When bulk MgGeP2 (sphalerite, F-43m) is measured, the band gap is 2.0 eV. With HSE06 hybrid DFT, we obtain for the MgGeP2(010) surface (Pna21) (film thickness 4.1 Å) a computed minimum direct energy gap of 2.329 eV.
Calculations on a (10-11) film of Te (about 10 Å thick, with Se for the outermost Te) with DFT (PBE) yield a computed minimum direct energy gap of 0.240 eV.
Measurements on Ga2S3 (Cc) find a band gap of 3.2 eV. Calculations on monoclinic Ga2S3 (Cc) with PBE0@PBE yield a computed minimum direct energy gap of 3.651 eV.
When bulk C (diamond, Fd-3m) is measured, the smallest direct gap is 7.0 eV (approximate, optical spectrum threshold). Calculations on a (110) slab of cubic diamond (C) (3.8 Å thick hydrogen-passivated film) with DFT (PBE) yield a computed minimum direct energy gap of 2.760 eV.
Calculations on a 2D sheet of AlIn3Se4 (P1) (2L) with PBE0@PBE yield a computed minimum direct energy gap of 3.074 eV.
In experiments on bulk InTe (I4/mcm), the band gap is 0.22 eV (polycrystal, optical absorption). Calculations on the InTe(101) surface (I4/mcm) (film thickness 5.4 Å) with HSEsol yield a computed minimum direct energy gap of 1.015 eV.
With HSE06@PBE, we obtain for the (010) surface of GaAl5P2As4 (Cm) (6.0 Å film) a computed minimum direct energy gap of 1.007 eV.
Experiment gives BN (hexagonal (h-BN), P63/mmc) a smallest direct gap of 6.45 eV (film, doped, 300 K, photocurrent excitation spectroscopy). With DFT (PBEsol), we obtain for the zinc-blende BN(110) surface (film thickness 5.1 Å) a computed minimum direct energy gap of 3.252 eV.
Calculations on the (110) surface of YScN2 (P4/mmm) (9.4 Å film) with r2SCAN meta-GGA yield a computed minimum direct energy gap of 0.444 eV.
With HSE06 hybrid DFT, we obtain for GeSb2Se4 (R3m) (remark: doubtful) a computed minimum direct energy gap of 0.342 eV.
With DFT (PBE), we obtain for the ZnSiN2(11-20) surface (R-3m) (film thickness 8.5 Å) a computed minimum direct energy gap of 1.313 eV.
Calculations on a 2D sheet of SnGeSb4Te8 (P2/m) (2L) with rev-vdW-DF2 yield a computed minimum direct energy gap of 0.367 eV.
With HSE06+D3(BJ), we obtain for Sc5AlN6 (C2/m) a computed minimum direct energy gap of 1.458 eV.
With DFT-LDA, we obtain for NaInF4 (R-3m) a computed minimum direct energy gap of 3.953 eV.
With HSE06@PBE, we obtain for the Y2HfO5(001) surface (Cmcm) (film thickness 16.3 Å) a computed minimum direct energy gap of 4.689 eV.
Experiment gives In0.5Al0.5P (zincblende random alloy, F-43m) a smallest direct gap of 2.6 eV (film, low-temperature optical absorption). With r2SCAN meta-GGA, we obtain for InAlP2 (R3m) a computed minimum direct energy gap of 1.930 eV.
When bulk GaN (zincblende, F-43m) is measured, the band gap is 3.24 eV (300 K, direct). With HSE06@PBE, we obtain for the zinc-blende GaN(110) surface (film thickness 9.6 Å) a computed minimum direct energy gap of 2.632 eV.
With LDA (VWN), we obtain for a 2D sheet of SnPtS2Se2 (P2/m) (thickness 1 layer) a computed minimum direct energy gap of 1.424 eV.
With HSE06@PBE, we obtain for the Ga2AlAs3(010) surface (Imm2) (film thickness 6.1 Å) a computed minimum direct energy gap of 1.455 eV.
In experiments on bulk SnO2 (P42/mnm), the band gap is 3.5 eV (approximate). With HSE06 hybrid DFT, we obtain for the rutile SnO2(100) surface (film thickness 4.8 Å) a computed minimum direct energy gap of 3.319 eV.
In experiments on bulk TiO2 (anatase, I41/amd), the smallest direct gap is 3.5 eV. With DFT (PBE), we obtain for the TiO2-II(001) surface (Pbcn) (film thickness 7.4 Å) a computed minimum direct energy gap of 2.117 eV.
With BLYP, we obtain for the GeSi2(001) surface (C2/c) (6.5 Å thick hydrogen-passivated film) a computed minimum direct energy gap of 1.280 eV.
Calculations on the (001) surface of Ca2VN3 (C2/c) (17.2 Å film) with PBE0 yield a computed minimum direct energy gap of 3.430 eV.
Calculations on a sheet of Sn4S3Se5 (Pm) (2 layers) with HSE03 yield a computed minimum direct energy gap of 1.360 eV.
With HSE03, we obtain for Ge5Si (Imm2) a computed minimum direct energy gap of 0.737 eV.
Calculations on the SnSiO4(010) surface (Cmmm) (film thickness 12.9 Å) with HSE06@PBE yield a computed minimum direct energy gap of 3.352 eV.
Calculations on the Cd2ZnS2Se(100) surface (I-4m2) (film thickness 8.1 Å) with PBE0@PBE yield a computed minimum direct energy gap of 3.194 eV.
Calculations on the YCN(010) surface (C2/m) (film thickness 9.3 Å) with HSE06 hybrid DFT yield a computed minimum direct energy gap of 1.125 eV.
With AM05, we obtain for the SrZnNF(100) surface (P4/nmm) (film thickness 7.3 Å) a computed minimum direct energy gap of 1.158 eV.
Measurements on HInO2 (Pmn21) find an optical gap of 3.7 eV (at an unstated temperature, by diffuse reflectance, on a powder). With PBE+D3, we obtain for the HInO2(100) surface (Pmn21) (film thickness 6.7 Å) a computed minimum direct energy gap of 1.640 eV.
Calculations on the GeSiN2O(010) surface (Cm) (film thickness 7.5 Å) with HSE03 yield a computed minimum direct energy gap of 2.608 eV.
With r2SCAN meta-GGA, we obtain for phenacite-type Ge3N4 a computed minimum direct energy gap of 2.607 eV.